{"compound": "ThWB4", "space_group": "Cmmm, No. 65", "method": "r2SCAN", "density of states within about 0.4 eV of the Fermi level [states/eV per atom]": 0.296, "shear modulus (Hill average) [GPa]": 201.9, "Young's modulus (Hill average) [GPa]": 471.1, "Poisson's ratio (Hill average)": 0.167, "longitudinal speed of sound in a polycrystal [km/s]": 6.720, "transverse speed of sound in a polycrystal [km/s]": 4.250}
{"compound": "Hf2Ti5N7", "space_group": "Immm, No. 71", "method": "PBEsol", "density of states within about 0.4 eV of the Fermi level [states/eV per atom]": 0.387}
{"compound": "IrPt7Si8", "space_group": "Pm, No. 6", "method": "PBE", "density of states within about 0.4 eV of the Fermi level [states/eV per atom]": 0.241}
{"compound": "CoPt", "space_group": "P6_3/mmc, No. 194", "system": "collinear AFM, moments changing sign from one (10-10) plane to the next", "method": "WC", "density of states within about 0.4 eV of the Fermi level [states/eV per atom]": 1.765, "largest spin moment on one atom [μB]": 1.602, "lab value": "CoPt (P4/mmm): ordered moment = 1.7 μB (for Co, on a powder)"}
{"compound": "ZrCo6Ge3Si3", "space_group": "P-6m2", "system": "+2.4% biaxial strain in the (0001) plane, other dimensions held", "method": "r2SCAN", "remark": "doubtful: the average over energy may be far from the value at the Fermi level itself, and can even change the other way", "density of states within about 0.4 eV of the Fermi level [states/eV per atom]": 0.577}
{"compound": "Hf5C5O2", "space_group": "C2/m, No. 12", "system": "keeping the Hf5N5O2 lattice", "method": "PBE", "density of states within about 0.4 eV of the Fermi level [states/eV per atom]": 0.219}
{"compound": "CrMoN2", "space_group": "P-3m1", "system": "P-3m1 order with 25% unlike pairs", "method": "PBE", "remark": "doubtful: the cells may differ in a second way, such as a distortion that only some of them made, so their differences needn't come from the stated change", "density of states within about 0.4 eV of the Fermi level [states/eV per atom]": 0.639}
{"compound": "W3NbSe2Te6", "space_group": "Pm, No. 6", "method": "LDA", "density of states within about 0.4 eV of the Fermi level [states/eV per atom]": 0.333}
{"compound": "ZrV2H4", "space_group": "I41/a", "method": "PBE+D2", "density of states within about 0.4 eV of the Fermi level [states/eV per atom]": 0.511}
{"compound": "RuCo3PdSi10", "space_group": "Cm, No. 8", "system": "at 12 gigapascals", "method": "r2SCAN", "density of states within about 0.4 eV of the Fermi level [states/eV per atom]": 0.217}
{"compound": "TaO2 (tantalum dioxide)", "space_group": "Pa-3, No. 205", "system": "keeping the RuO2 lattice", "method": "SCAN", "density of states within about 0.4 eV of the Fermi level [states/eV per atom]": 0.557}
{"compound": "Ru2FeNiSi8", "space_group": "R3m", "method": "r2SCAN", "density of states within about 0.4 eV of the Fermi level [states/eV per atom]": 0.409}
{"compound": "Li3FeN2", "space_group": "Ibam", "method": "r2SCAN", "density of states within about 0.4 eV of the Fermi level [states/eV per atom]": 0.364, "spin polarisation near the Fermi level [%]": 31.58, "largest spin moment on one atom [μB]": 1.649}
{"compound": "Cr5P4I4", "space_group": "P3m1, No. 156", "system": "under biaxial strain of +3% in the (0001) plane, other dimensions fixed", "method": "PBEsol", "density of states within about 0.4 eV of the Fermi level [states/eV per atom]": 0.322, "spin polarisation near the Fermi level [%]": 46.02, "largest spin moment on one atom [μB]": 2.607, "energy relative to the unstrained cell [meV/atom]": 15.96, "mean in-plane stress, positive in tension [GPa]": 3.757}
{"compound": "Ru2Si", "space_group": "Pnma, No. 62", "method": "r2SCAN", "density of states within about 0.4 eV of the Fermi level [states/eV per atom]": 0.719}
{"compound": "W3MoSe12", "space_group": "P4/mmm", "method": "PBEsol", "remark": "doubtful", "density of states within about 0.4 eV of the Fermi level [states/eV per atom]": 0.697}